DFT results

RPBE predicts that the (100) surface of AgO4I (I-42m) (13.0 Å film) has an electron affinity of 6.12 eV. LDA gives a trigonal CSi3(11-20) slab (P3m1) (6.7 Å film) an electron affinity of 4.74 eV. r²SCAN predicts that the (11-20) surface of InAlO3 (R3m) (9.8 Å film) has an electron affinity of 4.20 eV. As measured, Ta2O5 (phase not stated) has an electron affinity of 3.2 eV. PBE gives a (010) slab of orthorhombic tantalum(V) oxide (Ta2O5) (Pmmn) (19.5 Å film) an electron affinity of 4.35 eV. r²SCAN gives a nanosheet of PtSe2Te2Ti (remark: doubtful) an electron affinity of 4.58 eV. PBEsol predicts that the (010) surface of RbYCdAs2 (Cmc21) (22.5 Å film) has an electron affinity of 3.09 eV. PBE gives a (101) slab of tetragonal bismuth oxysulfide (Bi2O2S) (I4/mmm) (11.1 Å film) an electron affinity of 3.07 eV. PBEsol gives the (11-20) surface of GaAlO3 (R3c) (7.3 Å film) an electron affinity of 4.77 eV. r2SCAN+rVV10 gives a trigonal Al2NP(11-20) slab (P3m1) (10.5 Å film) an electron affinity of 3.82 eV. PW91 gives the (110) surface of PbSnTe2 (P4/mmm) (13.0 Å film) an electron affinity of 3.63 eV. When GeS (Pnma) is measured, the electron affinity is 4.11 eV (photoemission ionisation energy minus band gap). HSE06@PBE predicts that a nanosheet of orthorhombic germanium monosulfide (2 layers) has an electron affinity of 3.18 eV. PBE+D3(BJ) predicts that a nanosheet of 2H-gallium(II) sulfide (1 layer) has an electron affinity of 3.69 eV.